First-principles data

Calculations on CdSe in R-3m with PET-MAD-S 1.6+D3(BJ) (machine-learned potential) yield an average volume per atom of 30 Å3/atom. As measured, CdSe (P63mc) has a volume of 28.05 Å³/atom (diffraction).
Calculations on PbSiCl6 in Fm-3m with DFT-PBEsol yield an average volume per atom of 32 Å3/atom.
With DFT-r2SCAN, we obtain for Sr2UNiO6 in Fm-3m (remark: doubtful; without LO-TO splitting) an ω_max(Γ) of 768 1/cm.
With OFR2, we obtain for CsNa2Bi in Fm-3m a directionally averaged hole effective mass (harmonic mean) of 0.137 mₑ.